First-principles data

In the lab, SrS (Fm-3m) shows a volume of 27.14 Å³/atom (diffraction). Calculations on CsCl-type SrS with hybrid DFT (HSE06) yield a volume per atom of 24 Å³/atom.
With DFT (r2SCAN), we obtain for Cu3 Ge1 (space group Pm-3m) (pressure: 9 GPa) a volume per atom of 12 Å³/atom.
With r2SCAN+D3(BJ), we obtain for Sr2ZrIrO6 (space group C2/m) a ΔEf of -2.8 eV atom⁻¹.
Calculations on O3 Sb1 Sc3 (space group C2/m) with HISS yield a computed energy band gap of 0.0 eV.
With WC, we obtain for Bi1 Br6 In1 Rb2 (space group Fm-3m) (remark: without LO-TO splitting) an ω_max(Γ) of 151 cm⁻¹.
Calculations on Hf1 S2 Te4 Zr2 (space group Cm) with rev-vdW-DF2 yield a volume per atom of 28 Å³/atom.
Calculations on Cd1 F6 Pb1 (space group R-3) (pressure: 6 GPa) with hybrid DFT (HSE06) yield a computed energy band gap of 4.5 eV.
Calculations on Co6 Nb1 Ti5 (space group Cmmm) with DFT (r2SCAN) (remark: doubtful) yield a volume per atom of 14 Å³/atom.
With hybrid DFT (HSE06), we obtain for Hg1 Mg1 Se1 Te1 (space group Pmn21) an electron effective mass of 0.12 mₑ.
With PBEsol+SOC, we obtain for Pu3Sn (space group P4mm) a net magnetic moment μ of 0.0 Bohr magnetons per atom.
Calculations on Au5 In2 Sn2 (space group P-3m1) (pressure: 2 GPa) with DFT-LDA (remark: doubtful: it relaxed to a cell whose proportions differ from the given one's by over 8%) yield a density of states within about 0.2 eV of the Fermi energy of 0.308 states/eV per atom.
With DFT (PBEsol), we obtain for Nb1 S1 (space group P-6m2) (under uniaxial strain of +1.5% in the [1-100] direction) a density of states within about 0.2 eV of the Fermi energy of 0.600 states/eV per atom, an average electron speed at the Fermi level of 5.784 10⁵ m/s, an E_strained − E_unstrained of 2.558 meV/atom and an axial stress under uniaxial loading (tensile positive) of 3.464 GPa.
Calculations on Mg2 Se1 Te3 Zn2 (space group P-4m2) with AK13 yield an orientationally averaged effective hole mass (harmonic average) of 0.548 mₑ and a median energy of optical transitions of 6.193 eV.
With DFT (PBEsol), we obtain for Mo1 O8 Ta2 (space group Cmm2) (under +4.5% shear between [010] and [001]) a tangential stress of 2.451 GPa.
Calculations on Pb2 S1 Se3 Sn2 (space group P3m1) (pressure: 4.5 GPa) with DFT (r2SCAN) yield a computed Eg^dir of 0.623 eV.
Calculations on Co1 Rh3 Ru4 (space group Pm) (under biaxial strain of +1.6% in the (001) plane) with MACE-MPA-0 (machine-learned potential) yield an E_strained − E_unstrained of 12.93 meV/atom and a mean in-plane stress σ∥ (positive = tensile) of 9.085 GPa.
Calculations on BaCa4Te3Se2 (space group Cm) with DFT (r2SCAN) (remark: doubtful) yield an electron effective mass of 0.39 mₑ.
Calculations on Cu2 Se2 Tl1 (space group I4/mmm) with DFT (r2SCAN) yield a density of states within about 0.2 eV of the Fermi energy of 0.464 states/eV per atom.
Calculations on Po1 Te1 Zr1 (space group P63mc) with rev-vdW-DF2 yield a density of states within about 0.2 eV of the Fermi energy of 0.387 states/eV per atom.
Calculations on Hf1 Si4 Ta2 Ti1 (space group Pmmm) (in the HfTiV2Si4 lattice) with optB88-vdW yield a density of states within about 0.2 eV of the Fermi energy of 0.480 states/eV per atom.
Calculations on Mg5HgSe3Te3 (space group P3m1) with SevenNet-l3i5 (machine-learned potential) yield a volume per atom of 31 Å³/atom.
Calculations on Co1 Ru1 V6 (space group Pm-3) (under uniaxial strain of -0.5% in the [001] direction) with DFT (PBEsol) yield a volume per atom of 13 Å³/atom.
With DFT-LDA, we obtain for Cr1 Pt4 (space group I4/m) (in the CrRh4 lattice) a computed energy band gap of 0.0 eV.
Calculations on Chevrel-phase NpMo6Se8 (under biaxial strain of +1% in the (0001) plane) with MACE-MPA-0 (machine-learned potential) yield an E_strained − E_unstrained of 1.337 meV/atom and a mean in-plane stress σ∥ (positive = tensile) of 1.003 GPa.
Calculations on Ba1 Pb2 (space group P-3m1) with PET-OMAD-S (machine-learned potential) yield a volume per atom of 36 Å³/atom.
With DFT (PBEsol), we obtain for Pd1 Si1 Ti1 (space group P4/nmm) (remark: without LO-TO splitting) an ω_max(Γ) of 370 cm⁻¹.
Calculations on Cl3 O1 P1 (space group Pmn21) (pressure: 1.5 GPa) with evGW@r2SCAN yield a computed energy band gap of 9.2 eV.
Calculations on Br5 Cs1 Ni1 Rb1 (space group Imm2) with hybrid DFT (HSE06) yield a ΔEf of -1.3 eV atom⁻¹.
Calculations on C20H17ClN2O4 (space group P1) (pressure: 2 GPa) with SCAN (remark: doubtful) yield an electron effective mass of 4.83 mₑ.
With DFT (PBEsol), we obtain for CuCo2Sn2 (space group Pmma) (+0.8% biaxial strain in the (100) plane) an a-axis length of 5.141 angstrom, a b-axis length of 4.098 angstrom, a lattice parameter c of 7.134 angstrom, a density of 9.255 g cm⁻³, a mean distance to the closest neighbouring atom of 2.538 angstrom and a minimum first-shell distance around Sn of 2.520 angstrom.
Calculations on In3 Pd12 Sn1 (space group P4/mmm) with SevenNet-l3i5 (machine-learned potential) yield a ΔEf of -0.5 eV atom⁻¹.
Calculations on Li1 Pd1 V2 (space group P4/mmm) with PET-OMat-S (machine-learned potential) yield a volume per atom of 13 Å³/atom.